| compound | space group | case | theory | result | lab value |
|---|---|---|---|---|---|
| Ni8GeSi3 | Pm | - | GGA-PBE | lattice parameter a 5.078 angstrom; b lattice parameter 3.751 angstrom; c-axis lattice parameter 7.122 angstrom; interaxial angle β in the conventional cell 90.30 ° | - |
| tetragonal thorium oxide selenide | P4/nmm | (100) slab, slab thickness = 8.0 Å | r2SCAN+rVV10 | computed minimum vertical band gap 2.151 eV | bulk ThOSe (P4/nmm): band gap = 1.65 eV (single crystal, single-crystal optical absorption) |
| zinc-blende CuCl | F-43m | (110) surface, 9.4 Å film | GGA-PBEsol | mean nearest-neighbour distance 2.245 angstrom; separation of the film's two opposite outermost atomic planes 7.910 angstrom; separation of the closest pair of atoms 2.215 angstrom | - |
| rhombohedral ordered K0.5Na0.5I | R-3m | - | HSE | computed band gap 4.87 eV | - |